Simulation summary

CGeSi2 (P3m1, trigonal), (11-20)-oriented surface, 5.1 Å thick / DFT-PBE / E_vac − EF 4.68 eV
ordered SnS0.5Se0.5 (R-3m, rhombohedral), (11-20)-oriented surface, 10.5 Å thick / DFT-PBE / calculated electronic band gap 0.00 eV
ordered WSe0.25Te1.75 (Pm, monoclinic) / r²SCAN+rVV10 / enthalpy of formation -0.14 eV/atom
SrCaZn4P4 (C2/m), (010) surface, 8.0 Å film / r²SCAN+D3(BJ)-ATM / valence band maximum below the vacuum level 4.16 eV
Au / WC / DOS within ~0.2 eV of EF 0.288 states/eV per atom / average Fermi velocity 13.22 10⁵ m/s
Ca4HfSn3O12 (P-1) / SevenNet-l3i5+D3(BJ) (machine-learned potential) / bulk modulus K 158 GPa
TaNbN2 (P-3m1) / WC / DOS within ~0.2 eV of EF 0.280 states/eV per atom / average Fermi velocity 4.458 10⁵ m/s
ordered In0.25Al0.75N (P3m1, trigonal), (11-20)-oriented surface, 6.4 Å thick / DFT-PBEsol / average nearest-neighbor distance 1.861 angstrom / distance between the top and bottom atomic planes of the slab 5.410 angstrom / shortest interatomic distance 1.783 angstrom
CoCuSb2Ti2 (R3m, rhombohedral), (11-20)-oriented surface, 4.2 Å thick / DFT-r2SCAN / DOS within ~0.2 eV of EF 1.448 states/eV per atom
ordered GaTe0.125Se0.875 (P3m1, trigonal) / PBE0@PBE / calculated max. energy gap near EF 1.905 eV / calculated gap between the highest occupied and lowest unoccupied levels 1.905 eV
Ag, Mn_Ag, on 1 of 27 sublattice sites / DFT (LDA) / ΔE_sub 1.25 eV
GeHf3O8 (P-43m, cubic), neutral Vac_O (4-fold site), 24-atom simulation cell, with respect to the elemental phases / DFT-PBE / E_f 4.06 eV
Ba2O6SnZr (Fm-3m, cubic) / HSE03 / calculated electronic band gap 5.59 eV [experimental value: BaZr0.5Sn0.5O3 (alloy, Pm-3m): band gap = 4.2 eV (UV-vis diffuse reflectance at room temperature)]
Al3As2P3SbTl3 (P31m, trigonal) / DFT-PBEsol / enthalpy of formation -0.07 eV/atom
Mg6SeTe5 (P-3m1, trigonal), (10-10)-oriented surface, 10.7 Å thick / DFT-PBEsol / E_surf 0.65 J/m2
Al6As3P2Sb (Cm, monoclinic) / DFT-PBE / electron effective mass m* 0.18 m_0
D019 Al3Y / DFT-PBEsol / mean atomic volume 19.2 A^3/atom
MnP-type NiSi / revPBE / DOS within ~0.2 eV of EF 0.291 states/eV per atom
C2SiZr (P6_3mc, hexagonal) / DFT-PBE / bulk modulus K 157 GPa
wurtzite TeZn, (10-10)-oriented surface, 11.1 Å thick / DFT-PBEsol / electron affinity χ 3.50 eV [experimental value: TeZn (F-43m): electron affinity = 3.5 eV (approximate value)]
Ge, (1 1 1)-oriented surface, 19.7 Å thick hydrogen-passivated film / DFT-r2SCAN / electron affinity χ 3.90 eV
ordered In0.5Ga0.5Se (R3m, rhombohedral) / revPBE+D3(BJ) / mean atomic volume 26.0 A^3/atom
CrF3 (R-3c, rhombohedral) / vdW-DF2 / highest spin moment of any atom 2.739 μB [experimental value: ordered moment = 3 μB (for Cr, 4.2 K)]
BBeTi (P-6m2, hexagonal) / rSCAN (remark: doubtful: it includes the strain energy of another functional's geometry) / enthalpy of formation -0.59 eV/atom